Calculated properties

## Br6 Rb2 Zr1 (No. 225)
r²SCAN+D3(BJ) results
remark: without LO-TO splitting
top zone-centre optical mode: 231 cm-1

## Co1 Fe1 Ni2 (No. 123), +2% biaxial strain in the (001) plane, other dimensions held
MEAM (force field) results
remark: without LO-TO splitting
top zone-centre optical mode: 273 cm-1

## Al1 Ga2 N1 P2 (No. 156), +3% biaxial strain in the (0001) plane
DFT (PBEsol) results
remark: without LO-TO splitting
top zone-centre optical mode: 673 cm-1

## C2 Si3 (No. 8), +1.6% biaxial strain in the (001) plane
PET-OMAD-S (machine-learned potential) results
remark: without LO-TO splitting
top zone-centre optical mode: 971 cm-1

## Nb1 Ru3 Ta2 Ti3 V3 (No. 35)
DFT (r2SCAN) results
remark: without LO-TO splitting
top zone-centre optical mode: 319 cm-1

## ordered La₃As₁.₅P₀.₅ (No. 8), +1.5% uniaxial strain along [100]
DFT (r2SCAN) results
remark: without LO-TO splitting
top zone-centre optical mode: 246 cm-1

## Al1 O2 S1 Ti4 (No. 187)
DFT (PBEsol) results
remark: without LO-TO splitting
top zone-centre optical mode: 472 cm-1

## alpha-MoTe₂
rVV10 results
remark: without LO-TO splitting
top zone-centre optical mode: 272 cm-1
experimental value: highest zone-centre phonon 290 cm⁻¹ (micro-Raman)

## Al1 B6 N4 P3 (No. 160), -1.5% biaxial strain in the (0001) plane
MACE-MPA-0 (machine-learned potential) results
remark: without LO-TO splitting
top zone-centre optical mode: 1090 cm-1

## Co2 P2 Zr1 (No. 164), at 3 GPa
MACE-MPA-0 (machine-learned potential) results
remark: without LO-TO splitting
top zone-centre optical mode: 388 cm-1

## 1T-PtS2 (P-3m1)
vdW-DF3-opt2 results
remark: doubtful: it relaxed to a cell whose proportions differ from the given one's by over 8%; without LO-TO splitting
top zone-centre optical mode: 327 cm-1
experimental value: PtS2 (P-3m1): highest zone-centre phonon 343 cm⁻¹ (film, Raman)

## Hf1 Mn1 Ti4 (No. 12), -2.4% biaxial strain in the (001) plane
DFT (r2SCAN) results
remark: without LO-TO splitting
top zone-centre optical mode: 315 cm-1